First-principles data

zincblende SiGe (F-43m); r2SCAN+rVV10; average volume per atom: 21.3 A^3/atom
CaZnAsI (Pmm2); PBE (remark: without LO-TO splitting); highest-frequency Γ mode without LO–TO splitting: 273 cm⁻¹
rutile germanium oxide (P4_2/mnm), under 9 GPa pressure; LDA; mean electronic dielectric constant ε∞: 4.261; polarization-averaged long-wavelength refractive index: 2.064; ne − no: 0.079 [expt.: GeO2 (P42/mnm) at ambient pressure: electronic permittivity 4.4 (along c); GeO2 (hexagonal, P3121) at ambient pressure: size of the birefringence 0.04; GeO2 (tetragonal, rutile, P42/mnm) at ambient pressure: refractive index 2.05]
orthorhombic CaMgAsI (Pmm2); HSE06@PBE; calculated band-gap energy: 1.79 eV
tetragonal CdZn4Te5 (I-4m2); PET-OMAD-S (machine-learned potential); average volume per atom: 29.2 A^3/atom
TaNbGa6 (P4/mmm); PBEsol; density of states N(E) averaged over approximately EF ± 0.2 eV: 0.153 states/eV per atom; Hill shear modulus: 95.13 GPa; Young's modulus (Voigt–Reuss–Hill average): 233.7 GPa; elastic modulus C11: 260.9 GPa; elastic modulus C12: 113.3 GPa; elastic modulus C13: 65.50 GPa
TaNbMo2As4 (Pm), -3.6% biaxial strain in the (001) plane; PBEsol; density of states N(E) averaged over approximately EF ± 0.2 eV: 0.552 states/eV per atom
orthorhombic FeCoAu (Pmm2); PBEsol; total magnetic moment per atom: 1.53 Bohr magnetons per atom
trigonal W2MoReS8 (P3m1); LAK; density of states N(E) averaged over approximately EF ± 0.4 eV: 0.235 states/eV per atom
tetragonal CsRbMnHgF6 (P4_2/mmc); HSEsol; calculated band-gap energy: 0.56 eV
monoclinic CdZn3S4 (Pm); Stillinger-Weber (force field); average volume per atom: 21.0 A^3/atom
tetragonal ZrTiS4 (P-4m2), under 16 GPa pressure; HSE06+D3(BJ); calculated band-gap energy: 0.55 eV